Computed values

Compound	Symmetry	System	Functional	Remark	Result	measured
In2GaP3	P3m1	(11-20) facet, 6.1 Å slab	r²SCAN	-	surface energy per unit area 0.77 J/m2	-
Li3Bi	P63/mmc	(0001) surface, 8.5 Å film	PBE	-	ionization potential 3.07 eV	Li3Bi (Fm-3m): ionisation energy 3.6 eV (photoemissive threshold)
WMo2TiSe8	P-6m2	neutral Ti-on-Mo antisite defect (Ti_Mo), 36-atom supercell	PBE+D3(BJ)	-	mean radial shift ⟨Δr⟩ of the defect's first neighbours (negative if inward) 0.008 Å; largest displacement of a host atom 0.023 Å	-
CdZnS2	P3m1	(11-20) facet, 7.9 Å slab	PET-MAD-S 1.6 (machine-learned potential)	-	surface energy per unit area 0.38 J/m2	-
CuPt	P4/mmm	neutral Cu vacancy (V_Cu) (next to 12 Cu), 24-atom supercell	PBE	-	DOS within ~0.4 eV of E_F 0.804 states/eV per atom	-
orthorhombic InS	-	(001) facet, 7.9 Å slab	PBEsol	-	average nearest-neighbour interatomic distance 2.530 Å; film thickness measured between the outermost atomic centers 8.810 Å; min. internuclear distance 2.527 Å	-
GeSe2	-	neutral Se-on-Ge antisite defect (Se_Ge) in a sheet, 36-atom supercell	PBE	doubtful	workfunction 5.61 eV	-
In4GaP5	Cm	neutral In vacancy (site 4 of 4), 30-atom cell, from the pure elements	PBE	doubtful	energy of formation 3.99 eV	-
GaAs	-	(110) film, about 8 Å thick	PBEsol	-	unit cell dimension a 4.023 Å; lattice constant b 5.690 Å; average nearest-neighbour interatomic distance 2.438 Å; thickness between the outermost atoms 6.490 Å	-
zincblende GaN	F-43m	N-site As (As_N), 1 in every 27 substituted	PBE	doubtful: it includes the strain energy of another functional's geometry	substitutional energy 3.11 eV	-
HfTa3Se8	Pmmm	-	LDA	doubtful: it includes the strain energy of another functional's geometry	ΔH_f -0.72 eV atom⁻¹	-
SnGe	P63mc	(10-10) surface, 11.2 Å film, hydrogen-capped	r²SCAN+D3(BJ)	-	ionization potential 4.50 eV	-
CoNiAl	P3m1	-	PBE	-	theoretical band-gap energy 0.00 eV	-
V6As5P	P-62m	-	optB88-vdW	-	average volume per atom 15.3 Å³ per atom	-
layered LiTiO2	-	Ti-site Bi (Bi_Ti), Bi doping level: 14.3%	LDA	doubtful	DOS within ~0.4 eV of E_F 0.428 states/eV per atom	-
TiO2	Pnma	(001) facet, 18.0 Å slab	LDA+U	-	ionization potential 6.63 eV	TiO2 (P42/mnm): ionisation energy 7.36 eV (single crystal, (001) face, photoelectron spectroscopy)
WSSe	R3m	-	PBE+D3(BJ)	-	average volume per atom 18.5 Å³ per atom	-
C54 TiGe2	Fddd	neutral Ge vacancy (V_Ge), Ge-rich case, periodic cell with 36 atoms	PBEsol	-	energy of formation 1.92 eV	-
PdNi	R-3m	(10-10) facet, 3.8 Å slab	PW91	-	DOS within ~0.2 eV of E_F 1.653 states/eV per atom; spin polarization P close to the Fermi level -73.73 %; highest spin moment of any atom 0.948 μ_B	-
BaCaNb2O6	Amm2	neutral O vacancy (V_O) (6-fold site), 30-atom cell, μ_i = μ_i(pure element)	r²SCAN+rVV10	doubtful: it includes the strain energy of another functional's geometry	energy of formation 6.87 eV	-
Na2MgSeS	I2_12_12_1	-	MACE-MPA-0 (machine-learned potential)	-	polycrystalline transverse sound velocity 2.390 km/s; Debye characteristic temperature from elastic data 263.8 K	-
rocksalt NiO	-	(110) facet, 8.6 Å slab	optB86b-vdW	doubtful	DOS within ~0.2 eV of E_F 0.772 states/eV per atom	-
SrSnS3	Pnma	(010) surface, 7.7 Å film	PBEsol	-	surface energy per unit area 0.59 J/m2	-
Mg6S3Te2Se	P31m	(10-10) facet, 6.4 Å slab	PBEsol+D3(BJ)	doubtful: it includes the strain energy of another functional's geometry	surface energy per unit area 0.62 J/m2	-